{"formula": "FeAgSb6", "sg": "C2/m, #12", "xc": "r²SCAN", "Curie temperature [K]": 50, "T_MF [K]": 64, "Curie–Weiss θ [K]": 64, "width of the magnon spectrum [meV]": 74}
{"formula": "Ba3ScHf2O9", "sg": "P-3m1, #164", "xc": "r²SCAN", "Curie temperature [K]": 72, "D_sw [meV Å²]": 612, "exchange stiffness parameter [pJ/m]": 1.1}
{"formula": "Zn2CrO4", "sg": "Imma, #74", "xc": "r²SCAN", "Curie temperature [K]": 155, "T_MF [K]": 189, "Curie–Weiss θ [K]": 189, "width of the magnon spectrum [meV]": 75, "D_sw [meV Å²]": 216, "exchange stiffness parameter [pJ/m]": 2.4}
{"formula": "Sc5CrRu6", "sg": "Immm, #71", "xc": "r²SCAN", "Curie temperature [K]": 135, "T_MF [K]": 158, "Curie–Weiss θ [K]": 158, "width of the magnon spectrum [meV]": 101}
{"formula": "Ti5NbBi2", "sg": "P-4m2", "xc": "r²SCAN", "Curie temperature [K]": 243, "T_MF [K]": 311, "Curie–Weiss θ [K]": 308, "D_sw [meV Å²]": 381, "exchange stiffness parameter [pJ/m]": 4.6}
{"formula": "La3TiSe6", "sg": "Cmc21", "xc": "r²SCAN", "Curie temperature [K]": 10, "D_sw [meV Å²]": 58}
{"formula": "ScTiGa", "sg": "P4/nmm", "xc": "r²SCAN", "Curie temperature [K]": 90, "T_MF [K]": 247, "Curie–Weiss θ [K]": 247}
{"formula": "ZrTiSn", "sg": "P4/nmm", "xc": "r²SCAN", "Curie temperature [K]": 126, "T_MF [K]": 335, "Curie–Weiss θ [K]": 335}
{"formula": "Mg2Rh3Te", "sg": "P-3m1", "xc": "r²SCAN", "Curie temperature [K]": 153, "T_MF [K]": 201, "Curie–Weiss θ [K]": 201, "D_sw [meV Å²]": 878, "exchange stiffness parameter [pJ/m]": 3.4}
{"formula": "NaRuO2", "sg": "C2/m, #12", "xc": "r²SCAN", "Curie temperature [K]": 241, "D_sw [meV Å²]": 142, "exchange stiffness parameter [pJ/m]": 1.3}
{"formula": "LaCo2Si", "sg": "Cmcm", "xc": "r²SCAN", "Curie temperature [K]": 518, "D_sw [meV Å²]": 4890, "exchange stiffness parameter [pJ/m]": 11}
{"formula": "TiNbPt2", "sg": "P4/mmm, #123", "xc": "r²SCAN", "Curie temperature [K]": 67}
{"formula": "NaEuRhH6", "sg": "F-43m, #216", "xc": "r2SCAN+U", "Curie temperature [K]": 1.9, "T_MF [K]": 2.5, "Curie–Weiss θ [K]": 2.5, "width of the magnon spectrum [meV]": 0.27, "D_sw [meV Å²]": 0.75, "exchange stiffness parameter [pJ/m]": 0.02}
{"formula": "Sc6IrSb2", "sg": "P-62m, #189", "xc": "r²SCAN", "Curie temperature [K]": 153, "T_MF [K]": 251, "Curie–Weiss θ [K]": 251}
{"formula": "MoPd12In3", "sg": "P4/mmm", "xc": "r²SCAN", "Curie temperature [K]": 89}
{"formula": "Fe2AlSi", "sg": "Fm-3m", "xc": "r²SCAN", "Curie temperature [K]": 17, "T_MF [K]": 19, "Curie–Weiss θ [K]": 19}
{"formula": "Hf6MnSi2", "sg": "P-62m", "xc": "r²SCAN", "Curie temperature [K]": 310, "D_sw [meV Å²]": 489, "exchange stiffness parameter [pJ/m]": 2.9}
{"formula": "LaNiRuP2", "sg": "I-4m2, #119", "xc": "r²SCAN", "Curie temperature [K]": 91, "D_sw [meV Å²]": 606, "exchange stiffness parameter [pJ/m]": 1.6}
{"formula": "monoclinic VTe2", "xc": "r²SCAN", "Curie temperature [K]": 315}
{"formula": "Ti3VIn2", "sg": "P-3m1", "xc": "r²SCAN", "Curie temperature [K]": 694, "width of the magnon spectrum [meV]": 339}
{"formula": "EuCu5", "sg": "P6/mmm", "xc": "r2SCAN+U", "Curie temperature [K]": 87, "T_MF [K]": 96, "Curie–Weiss θ [K]": 96, "width of the magnon spectrum [meV]": 8.5, "D_sw [meV Å²]": 44, "exchange stiffness parameter [pJ/m]": 1.5, "experiment": "Curie temperature = 57 K"}
{"formula": "Eu3InO", "sg": "Pm-3m, #221", "xc": "r2SCAN+U", "Curie temperature [K]": 95, "T_MF [K]": 143, "Curie–Weiss θ [K]": 143, "width of the magnon spectrum [meV]": 20}
{"formula": "HfVGa", "sg": "Imma, #74", "xc": "r²SCAN", "Curie temperature [K]": 682, "T_MF [K]": 1080, "Curie–Weiss θ [K]": -170, "width of the magnon spectrum [meV]": 659, "D_sw [meV Å²]": 3810, "exchange stiffness parameter [pJ/m]": 8.5}
{"formula": "Sc6RuSn2", "sg": "P-62m, #189", "xc": "r²SCAN", "Curie temperature [K]": 30, "T_MF [K]": 40, "Curie–Weiss θ [K]": 36, "width of the magnon spectrum [meV]": 159}
{"formula": "inverse spinel NiFe2O4", "sg": "Imma, #74", "xc": "r²SCAN", "Curie temperature [K]": 779, "T_MF [K]": 1040, "Curie–Weiss θ [K]": -1080, "width of the magnon spectrum [meV]": 162, "D_sw [meV Å²]": 1330, "exchange stiffness parameter [pJ/m]": 15, "experiment": "NiFe2O4 (inverse spinel, Fd-3m): Curie temperature = 863 K (ferrimagnetic ordering temperature)"}
{"formula": "EuC2O2N2", "sg": "R3c, #161", "xc": "r2SCAN+U", "Curie temperature [K]": 3.7, "T_MF [K]": 5.1, "Curie–Weiss θ [K]": 5.1, "width of the magnon spectrum [meV]": 0.56, "D_sw [meV Å²]": 1.3, "exchange stiffness parameter [pJ/m]": 0.04}
{"formula": "Sc6AlSn2", "sg": "P-62m, #189", "xc": "r²SCAN", "Curie temperature [K]": 545, "D_sw [meV Å²]": 737, "exchange stiffness parameter [pJ/m]": 7.0}
{"formula": "PtZr6Cl15", "sg": "Im-3m, #229", "xc": "r²SCAN", "Curie temperature [K]": 18}
{"formula": "Ca3LaSn2", "sg": "Pmc2_1, #26", "xc": "r²SCAN", "Curie temperature [K]": 191, "T_MF [K]": 250, "Curie–Weiss θ [K]": 250, "width of the magnon spectrum [meV]": 222, "D_sw [meV Å²]": 1000, "exchange stiffness parameter [pJ/m]": 2.0}
{"formula": "CaNi4In", "sg": "F-43m", "xc": "r²SCAN", "Curie temperature [K]": 35, "T_MF [K]": 61, "Curie–Weiss θ [K]": 61, "width of the magnon spectrum [meV]": 304}
{"formula": "Sc3ZrCu4", "sg": "P4/mmm, #123", "xc": "r²SCAN", "Curie temperature [K]": 152}
{"formula": "Fe6O7F5", "sg": "C2, #5", "xc": "r²SCAN", "Curie temperature [K]": 362, "T_MF [K]": 821}